1. NiO (nickel oxide) (space group R-3m, no. 166), neutral interstitial H atom (H(i)), 28-atom cell: PBEsol (remark: doubtful: the moment doesn't fit the electron count, so bands are partly filled on this k-mesh) calculated widest band gap in the vicinity of the Fermi level 0.497 eV, calculated gap between the highest occupied and lowest unoccupied levels 0.000 eV [experimental value: undoped NiO (R-3m): band gap = 4.0 eV (powder, O K-edge x-ray emission and absorption)]
2. Sr2CrO4Cl (space group Pbcm, no. 57), Cl-site Te (Te(Cl)), 1 in 4: PBEsol lattice parameter a 6.483 Å, cell parameter along the b axis 7.471 Å, c lattice constant 11.37 Å, average nearest-neighbor distance at the 18-coordinate dopant site 3.522 Å, relative change in mean atomic volume 1.026 %
3. (010) CaZn3O4 surface (space group Amm2, no. 38), 11.8 Å film: r2SCAN (remark: doubtful: the cells may differ in a second way, such as a distortion that only some of them made, so their differences needn't come from the stated change) γ_surf 0.86 J m⁻²
4. Ti2Si3C5 (space group P3m1, no. 156): PBE calculated widest band gap in the vicinity of the Fermi level 1.242 eV, calculated gap between the highest occupied and lowest unoccupied levels 1.242 eV
5. CoP (space group Pnma), (001) surface, 10.9 Å film: PBEsol DOS near E_F (about ±0.2 eV) 0.406 states/eV per atom
6. MoSSe (space group P63mc, no. 186), 2D slab, 3 layers: r2SCAN (remark: doubtful) E_vac − E_VBM 3.98 eV
7. V2AlC MAX phase (space group P63/mmc), (10-10) surface, 7.5 Å film: r2SCAN γ_surf 3.28 J m⁻²
8. Fe3Ni2, thin (0001)-oriented layer, about 8 Å thick ({111} on the underlying cubic axes), with Ru for the outermost Fe: PBEsol DOS near E_F (about ±0.2 eV) 1.107 states/eV per atom, spin polarisation of the electronic states near the Fermi level -50.41 %, highest spin moment of any atom 2.832 Bohr magnetons
9. (110) CuSn4 surface (space group Ccce, no. 68), 11.1 Å film: r2SCAN (remark: doubtful: it includes the strain energy of another functional's geometry) γ_surf 0.42 J m⁻²
10. (11-20) NaSnP surface (space group P63mc, no. 186), 3.9 Å film: PBEsol E_vac − E_VBM 3.59 eV
11. TlGeF3 (space group P21/m), sheet, 2 layers: HSE06@PBE calculated E_g (direct) 4.473 eV
12. (100) Sr2HfSnO6 surface (space group I4/m, no. 87), 11.3 Å film: r2SCAN+D3(BJ) E_vac − E_VBM 6.33 eV
13. MoC, (10-10) film, about 8 Å thick: PBE electron work function 4.54 eV
14. As2Se3 (arsenic triselenide), neutral As vacancy (V(As)) in a sheet, 30-atom cell: PBEsol z_max − z_min of the atomic positions 3.322 Å, average outward relaxation of the first-neighbor shell around the defect -0.234 Å, maximum displacement of a host atom from its unrelaxed position 0.925 Å
15. MoSi3C4 (space group P3m1, no. 156), neutral Si on the Mo site (Si(Mo)), 32-atom cell, from the pure elements: r2SCAN (remark: doubtful: it includes the strain energy of another functional's geometry) energy of formation -1.21 eV
16. (100) ordered Ge0.5Si0.5O2 surface (space group Cmmm, no. 65), 6.1 Å film: PW91 electron affinity χ 5.18 eV
17. Mg3Sn (space group P63/mmc), (0001) surface, 15.6 Å film: PBEsol γ_surf 0.56 J m⁻²
18. FeNiB2 (space group P21/m), (010) surface, 9.0 Å film: WC (remark: doubtful: it includes the strain energy of another functional's geometry) γ_surf 3.24 J m⁻²
19. CuInSe2 (space group R3m), (11-20) surface, 8.3 Å film: PBE γ_surf 0.26 J m⁻²
20. (100) LiNiP surface (space group P4/nmm, no. 129), 3.7 Å film: PET-OMat-S (machine-learned potential) γ_surf 0.85 J m⁻²
21. (001) HfZr2N3 surface (space group I4/mmm, no. 139), 6.9 Å film: PBE avg. NN distance r_NN 2.226 Å, film thickness (nucleus to nucleus) 4.704 Å, shortest interatomic contact 2.157 Å
22. Li2ClF (space group P4/mmm): AM05 volume per atom 13.2 Å^3/atom
23. (100) SrBiO2Br surface (space group Cmcm, no. 63), 5.9 Å film: HSE06 calculated E_g (direct) 3.573 eV
24. C, sheet: PBE in-plane ⟨Y_2D⟩ 166.0 N/m
25. Al4SbPAs2 (space group Pm, no. 6): PBE0@PBE calculated widest band gap in the vicinity of the Fermi level 2.119 eV, calculated gap between the highest occupied and lowest unoccupied levels 2.119 eV
26. (100) GaAl2P3 surface (space group I-4m2, no. 119), 5.8 Å film: PBEsol electron affinity χ 5.21 eV
27. ZnSnO3 (zinc metastannate) (space group C2/m, no. 12), (100) facet, 12.6 Å film: PBE avg. NN distance r_NN 1.983 Å, film thickness (nucleus to nucleus) 10.67 Å, shortest interatomic contact 1.928 Å
28. (010) WMoGeSi3 surface (space group Amm2, no. 38), 9.1 Å film: AM05 DOS near E_F (about ±0.2 eV) 0.511 states/eV per atom
29. (11-20) PtSeTe surface (space group P3m1, no. 156), 7.8 Å film: PBEsol DOS near E_F (about ±0.2 eV) 0.663 states/eV per atom
30. WGeSi (space group I4mm, no. 107), Si-site As (As(Si)), 1 in 9: WC DOS near E_F (about ±0.4 eV) 0.218 states/eV per atom
31. (11-20) hexagonal MnNiGe surface (space group P63/mmc, no. 194), 4.1 Å film: PBE electron work function 4.58 eV
32. (110) LiAgF2 surface (space group I-42d, no. 122), 5.5 Å film: HSE06@PBE calculated E_g (direct) 4.028 eV